DFT results

PBEsol run on Ti2TaNbRu4 (P4/mmm), biaxially strained by -1% in the (001) plane finished: V/N = 14.8 A^3/atom
PET-MAD-S 1.6+D3(BJ) (machine-learned potential) run on GeSc2Se2Te2 (Imm2), -3% biaxial strain in the (001) plane finished: V/N = 25.1 A^3/atom
PBE run on MgAl (R-3m) finished: V/N = 19.5 A^3/atom
Tersoff (force field) run on GeSi3 (Cm) finished: V/N = 20.6 A^3/atom
PBEsol run on NbSiC2 (P3m1) finished: V/N = 12.1 A^3/atom
CHGNet 0.3.0 (machine-learned potential) run on MnFeCo3Ni3 (P4mm), uniaxial [001] strain of +3% finished: V/N = 11.0 A^3/atom
PBEsol run on La (Im-3m), at 1 GPa finished: V/N = 33.9 A^3/atom [experimental value: La (Fm-3m) at ambient pressure: volume 37.13 Å³/atom (diffraction)]
AM05 run on YScTa2O8 (P2) finished: V/N = 12.0 A^3/atom
SevenNet-l3i5 (machine-learned potential) run on NaLiFe2F6 (Amm2), uniaxial [100] strain of +1% (remark: doubtful: it relaxed to a cell whose proportions differ from the given one's by over 8%) finished: V/N = 12.0 A^3/atom
PET-OMat-S (machine-learned potential) run on Ta2V3Si (P63/mmc) finished: V/N = 14.8 A^3/atom
PBEsol run on SrAl2SnO6 (R32) finished: V/N = 10.5 A^3/atom
rigid-ion Morse (force field) run on titanium dioxide (P3221) finished: V/N = 19.2 A^3/atom [experimental value: TiO2 (P42/mnm): volume 10.39 Å³/atom (diffraction)]
PBEsol run on ScPb2NbO6 (P4/mmm) finished: V/N = 13.3 A^3/atom
MACE-MPA-0 (machine-learned potential) run on Mg3ZnO4 (Imm2), uniaxial [100] strain of +1% finished: V/N = 11.4 A^3/atom
PET-OMAD-S (machine-learned potential) run on InAlSbAs (P3m1) finished: V/N = 28.5 A^3/atom
SevenNet-l3i5 (machine-learned potential) run on CuBO2 (P21/c) (remark: doubtful: it relaxed to a cell whose proportions differ from the given one's by over 8%) finished: V/N = 12.1 A^3/atom
PET-MAD-S 1.6+D3(BJ) (machine-learned potential) run on WSSe (P-6m2), biaxially strained by -0.8% in the (0001) plane finished: V/N = 19.1 A^3/atom
PET-OMat-S (machine-learned potential) run on BiAlO3 (R3m) finished: V/N = 11.5 A^3/atom
PET-OMat-S (machine-learned potential) run on GePbCSn (P3m1) finished: V/N = 23.3 A^3/atom
r2SCAN run on Heusler MnAu2Al finished: V/N = 16.3 A^3/atom
r2SCAN run on RbBiTe2 (P63/mmc) finished: V/N = 39.2 A^3/atom
r2SCAN+D4 run on In3Ga2P3As2 (R3m), under 1 GPa pressure finished: V/N = 24.0 A^3/atom
PBEsol run on Sr2RuNbO6 (P4/mmm) finished: V/N = 12.4 A^3/atom
PBEsol run on Pb3Ge2Sn (P3m1) finished: V/N = 33.5 A^3/atom